Computed values

r²SCAN+rVV10 predicts that hexagonal Co(OH)Cl in P63mc, hexagonal has a max. atomic moment of 2.55 μ_B, a magnetisation μ0M of 0.00 T and an E(lowest non-FM order) − E(FM) of -5 meV per magnetic atom.
DFT-r2SCAN gives tetragonal ThMn4Al8 in I4/mmm, tetragonal a max. atomic moment of 2.93 μ_B, a magnetisation μ0M of 0.00 T, a magnitude of the spin polarisation P at the Fermi energy of 0.0 % and an E(lowest non-FM order) − E(FM) of -7 meV per magnetic atom.
DFT-PBE gives cubic mercury chromium sulfide (HgCr2S4) in Fd-3m, cubic a max. atomic moment of 2.71 μ_B, a magnetisation μ0M of 0.51 T and an E(lowest non-FM order) − E(FM) of 7 meV per magnetic atom. As measured, it has an ordered moment of 2.71 μB (for Cr, 4.2 K) and a saturation moment per atom of 0.757 μB (spinel, 4 K).
DFT-r2SCAN predicts that MnTiN2 in I41/amd has a max. atomic moment of 3.45 μ_B, a magnetisation μ0M of 1.13 T, a magnitude of the spin polarisation P at the Fermi energy of 13 % and an E(lowest non-FM order) − E(FM) of 10 meV per magnetic atom.
DFT-r2SCAN gives tetragonal Li2AgF4 in I4/mmm, tetragonal a max. atomic moment of 0.29 μ_B, a magnetisation μ0M of 0.00 T and an E(lowest non-FM order) − E(FM) of -23 meV per magnetic atom.
DFT-r2SCAN gives cubic molybdenum trifluoride (MoF3) in Im-3, cubic a max. atomic moment of 1.19 μ_B, a magnetisation μ0M of 0.00 T and an E(lowest non-FM order) − E(FM) of -168 meV per magnetic atom. In the lab, MoF3 (distorted ReO3 type, R-3c) shows an ordered moment of 3 μB (for Mo).
r²SCAN+U predicts that monoclinic GaCr(HF2)F5 in Pc, monoclinic has a max. atomic moment of 2.40 μ_B, a magnetisation μ0M of 0.00 T and an E(lowest non-FM order) − E(FM) of -10 meV per magnetic atom.
DFT-r2SCAN gives monoclinic Fe8ZnC in C2/m, monoclinic a max. atomic moment of 2.74 μ_B, a magnetisation μ0M of 2.04 T, a magnitude of the spin polarisation P at the Fermi energy of 25 % and an E(lowest non-FM order) − E(FM) of 79 meV per magnetic atom.
DFT-r2SCAN gives orthorhombic FeCoP in Pnma, orthorhombic a max. atomic moment of 2.15 μ_B, a magnetisation μ0M of 0.78 T, a magnitude of the spin polarisation P at the Fermi energy of 42 % and an E(lowest non-FM order) − E(FM) of 33 meV per magnetic atom.
r²SCAN+U gives orthorhombic Rb2MgCrF6 in Cmmm, orthorhombic a max. atomic moment of 3.12 μ_B, a magnetisation μ0M of 0.00 T and an E(lowest non-FM order) − E(FM) of -2 meV per magnetic atom.
r²SCAN+U predicts that tetragonal MnTiVO4 in P4122, tetragonal has a max. atomic moment of 4.02 μ_B and a magnetisation μ0M of 0.00 T.
DFT-PBE gives CaMnAs2 in P21/m a max. atomic moment of 3.24 μ_B, a magnetisation μ0M of 0.00 T, a magnitude of the spin polarisation P at the Fermi energy of 0.0 % and an E(lowest non-FM order) − E(FM) of -218 meV per magnetic atom.
r²SCAN+U predicts that tetragonal Rb2CuFeF6 in I4/mmm, tetragonal has a max. atomic moment of 3.97 μ_B and a magnetisation μ0M of 0.00 T.
r²SCAN+U gives MgNiO2 in R-3m a max. atomic moment of 1.69 μ_B, a magnetisation μ0M of 0.00 T and an E(lowest non-FM order) − E(FM) of -3 meV per magnetic atom.
DFT-r2SCAN gives hexagonal europium hydroxide (Eu(OH)3) in P63/m, hexagonal (remark: the magnetic order is undecided) a max. atomic moment of 5.98 μ_B, a magnetisation μ0M of 1.10 T and an E(lowest non-FM order) − E(FM) of 0.0 meV per magnetic atom.
DFT-r2SCAN gives tetragonal MnInOsO6 in P-421m, tetragonal a max. atomic moment of 2.43 μ_B, a magnetisation μ0M of 0.00 T and an E(lowest non-FM order) − E(FM) of -107.2 meV per magnetic atom.
r²SCAN+rVV10 predicts that tetragonal LiMnN in P4/nmm, tetragonal has a max. atomic moment of 3.34 μ_B, a magnetisation μ0M of 0.00 T and an E(lowest non-FM order) − E(FM) of -700 meV per magnetic atom.
DFT-PBE predicts that monoclinic NaLa2RuO6 in P21/c, monoclinic has a max. atomic moment of 1.49 μ_B, a magnetisation μ0M of 0.00 T and an E(lowest non-FM order) − E(FM) of -16 meV per magnetic atom. Experimentally, it has an ordered moment of 1.87 μB (monoclinic double perovskite, for Ru, 4 K, neutron powder diffraction).
DFT-r2SCAN gives tetragonal MgMn3Sn2 in P4mm, tetragonal a max. atomic moment of 4.24 μ_B, a magnetisation μ0M of 0.00 T, a magnitude of the spin polarisation P at the Fermi energy of 0.0 % and an E(lowest non-FM order) − E(FM) of -31 meV per magnetic atom.
DFT-PBE predicts that monoclinic Mn5Pd14 in C2/m, monoclinic has a max. atomic moment of 3.95 μ_B, a magnetisation μ0M of 0.00 T, a magnitude of the spin polarisation P at the Fermi energy of 0.0 % and an E(lowest non-FM order) − E(FM) of -8.6 meV per magnetic atom.
r²SCAN+rVV10 gives orthorhombic TcSe2O6 in Imm2, orthorhombic a max. atomic moment of 1.27 μ_B, a magnetisation μ0M of 0.00 T and an E(lowest non-FM order) − E(FM) of -316 meV per magnetic atom.
r²SCAN+U predicts that MnB2O4 in I-42d has a max. atomic moment of 4.40 μ_B, a magnetisation μ0M of 0.00 T and an E(lowest non-FM order) − E(FM) of -4 meV per magnetic atom.
DFT-r2SCAN predicts that Zr6Fe14Co8Zn in R3m has a max. atomic moment of 2.88 μ_B, a magnetisation μ0M of 1.29 T, a magnitude of the spin polarisation P at the Fermi energy of 38 % and an E(lowest non-FM order) − E(FM) of 40 meV per magnetic atom.
r²SCAN+U predicts that CoFe2HfO6 in R3 has a max. atomic moment of 3.96 μ_B, a magnetisation μ0M of 0.75 T and an E(lowest non-FM order) − E(FM) of -64 meV per magnetic atom.
DFT-PBEsol gives double perovskite Sr2CuIrO6 a max. atomic moment of 0.87 μ_B, a magnetisation μ0M of 0.00 T, a magnitude of the spin polarisation P at the Fermi energy of 0.0 % and an E(lowest non-FM order) − E(FM) of -14 meV per magnetic atom.
r²SCAN+U gives Mg5Cr2O7 in P3m1 a max. atomic moment of 2.75 μ_B, a magnetisation μ0M of 0.00 T, a magnitude of the spin polarisation P at the Fermi energy of 0.0 % and an E(lowest non-FM order) − E(FM) of -182 meV per magnetic atom.
r²SCAN+U gives orthorhombic FeGaO3 in Pna21 a max. atomic moment of 3.88 μ_B, a magnetisation μ0M of 0.00 T and an E(lowest non-FM order) − E(FM) of -163 meV per magnetic atom. Measurements on it find an ordered moment of 3.9 μB (Pc2_1n, for Fe, Fe1 site) and a saturation moment per atom of 0.09 μB (orthorhombic Pc2_1n, ceramic, 5 K, vibrating sample magnetometry).
DFT-r2SCAN predicts that tetragonal Sr2CrMoO6 in I4/mmm, tetragonal has a max. atomic moment of 2.21 μ_B, a magnetisation μ0M of 0.19 T, a magnitude of the spin polarisation P at the Fermi energy of 100 % and an E(lowest non-FM order) − E(FM) of 56 meV per magnetic atom.
DFT-PBE predicts that hexagonal ScIr3B2 in P6/mmm, hexagonal has a max. atomic moment of 0.23 μ_B, a magnetisation μ0M of 0.05 T, a magnitude of the spin polarisation P at the Fermi energy of 23 % and an E(lowest non-FM order) − E(FM) of 8 meV per magnetic atom.
DFT-r2SCAN gives orthorhombic CeIr5Si2 in Immm, orthorhombic a max. atomic moment of 0.45 μ_B, a magnetisation μ0M of 0.03 T, a magnitude of the spin polarisation P at the Fermi energy of 4 % and an E(lowest non-FM order) − E(FM) of 2 meV per magnetic atom.
DFT-r2SCAN gives cubic Fe2TaGa in Fm-3m, cubic a max. atomic moment of 1.99 μ_B, a magnetisation μ0M of 0.00 T, a magnitude of the spin polarisation P at the Fermi energy of 0.0 % and an E(lowest non-FM order) − E(FM) of -14 meV per magnetic atom.
r²SCAN+U+rVV10 gives CoMoI6 in P1 a max. atomic moment of 2.58 μ_B, a magnetisation μ0M of 0.21 T, a magnitude of the spin polarisation P at the Fermi energy of 96 % and an E(lowest non-FM order) − E(FM) of 8 meV per magnetic atom.